Calculated properties

Calculations on V2Au6AlC [P2/m] (no spin) with r2SCAN yield a calculated band gap of 0.00 eV.
Calculations on CsS<sub>2</sub> [Cm, no. 8] with r²SCAN+rVV10 yield a calculated band gap of 1.23 eV.
With HSE06, we obtain for SrInSiH [P-3m1, no. 164] a calculated band gap of 0.70 eV.
Calculations on UO3 [Pm-3m] with HSE06 yield a calculated band gap of 3.25 eV. Experiment gives it a band gap of 2.17 eV (experimental value quoted from Idriss).
With HSE06, we obtain for CZSiS [Pnma, no. 62] a calculated band gap of 2.57 eV. In the lab, Cu2ZnSiS4 (β) shows an optical gap of 3.2 eV (powder, approximate, absorption edge of α/β mixture, diffuse reflectance).
With HSE06, we obtain for Y(TeO<sub>3</sub>)F [P2<sub>1</sub>/m, no. 11] a calculated band gap of 4.42 eV.
With HSE06, we obtain for AcSBr [Pca2<sub>1</sub>, no. 29] a calculated band gap of 4.11 eV.
Calculations on CsNi2As2 [I4/mmm] with r2SCAN yield a calculated band gap of 0.00 eV.
With DD-r²SCANH with spin-orbit coupling, we obtain for Sc<sub>2</sub>HfO<sub>4</sub>I<sub>2</sub> [P-3m1, no. 164] a calculated band gap of 2.78 eV.
With HSE06, we obtain for NaAcSe<sub>2</sub> [R-3m, no. 166] a calculated band gap of 3.12 eV.
With r2SCAN, we obtain for ThNiCuGe<sub>2</sub> [I-4m2, no. 119] a calculated band gap of 0.00 eV.
Calculations on ZrSn<sub>3</sub>O<sub>8</sub> [P2, no. 3] with an optimally tuned hybrid with spin-orbit coupling yield a calculated band gap of 4.86 eV.
With HSE06, we obtain for BiCl3 [Pnma] a calculated band gap of 4.29 eV.
Calculations on Ba<sub>3</sub>AsN [P6<sub>3</sub>/mmc, no. 194] with r²SCAN+rVV10 yield a calculated band gap of 1.06 eV.
With r²SCAN+rVV10, we obtain for PbHfO<sub>4</sub> [P-42<sub>1</sub>m, no. 113] a calculated band gap of 1.51 eV.
Calculations on LuSnSbO6 [P21/c] with HSE06 yield a calculated band gap of 3.17 eV.
Calculations on La<sub>3</sub>Ni<sub>2</sub>Cu<sub>2</sub>Zn<sub>4</sub> [Immm, no. 71] with PBEsol yield a calculated band gap of 0.00 eV.
With DD-r²SCANH with spin-orbit coupling, we obtain for cerussite (lead(II) carbonate) a calculated band gap of 5.44 eV. As measured, PbCO3 (Pnma) has a band gap of 4.4 eV.
Calculations on L12 ScIr<sub>3</sub> with r2SCAN yield a calculated band gap of 0.00 eV.
With HSE06, we obtain for aluminium oxybromide [Pmmn, no. 59] a calculated band gap of 5.51 eV.
Calculations on SrBi2O6 [P-31m] with HSE06 yield a calculated band gap of 2.80 eV. In experiments on SrBi2O6 (P-31m), the optical gap is 2.0 eV (diffuse reflectance).
With DD-r²SCANH, we obtain for BeAl2O4 [Pnma] a calculated band gap of 10.47 eV. When it is measured, the band gap is 9.0 eV (single crystal, 300 K, estimate from VUV reflection and luminescence excitation spectra).
Calculations on Pr<sub>2</sub>ThAl<sub>4</sub> [Immm, no. 71] with r2SCAN (remark: 4f levels left out) yield a calculated band gap of 0.00 eV.
Calculations on PbSnO3 [Imma] with HSE06 yield a calculated band gap of 2.90 eV. In the lab, PbSnO3 (Fd-3m) shows a band gap of 2.8 eV (powder, UV-vis diffuse reflectance).
With GW (G0W0 from r²SCAN), we obtain for ZnIr<sub>2</sub>Se<sub>4</sub> [Fd-3m, no. 227] (start: r²SCAN) a calculated band gap of 1.36 eV.
With DD-r²SCANH with spin-orbit coupling, we obtain for ZnGa<sub>2</sub>ZrN<sub>4</sub> [R3m, no. 160] a calculated band gap of 3.17 eV.
Calculations on BeAu<sub>2</sub>I<sub>4</sub> [I4<sub>1</sub>/a, no. 88] with r²SCAN+rVV10 yield a calculated band gap of 2.10 eV.
Calculations on neptunium(IV) oxide [Fm-3m, no. 225] with HSE06 yield a calculated band gap of 2.68 eV. When NpO2 (Fm-3m) is measured, the optical gap is 2.85 eV (give or take 0.1, at room temperature, by optical absorption, on an epitaxial film).
Calculations on lead diiodide [P6<sub>3</sub>/mmc, no. 194] with HSE06 yield a calculated band gap of 2.85 eV. When PbI2 (P-3m1) is measured, the band gap is 2.6 eV (300 K).
With HSE06, we obtain for Pb2OSe [Pnma] a calculated band gap of 1.31 eV.
With an optimally tuned hybrid with spin-orbit coupling, we obtain for TlTaF<sub>6</sub> [R-3, no. 148] a calculated band gap of 8.51 eV.
Calculations on MgInAlO<sub>4</sub> [C2/m, no. 12] with r²SCAN+rVV10 yield a calculated band gap of 3.37 eV.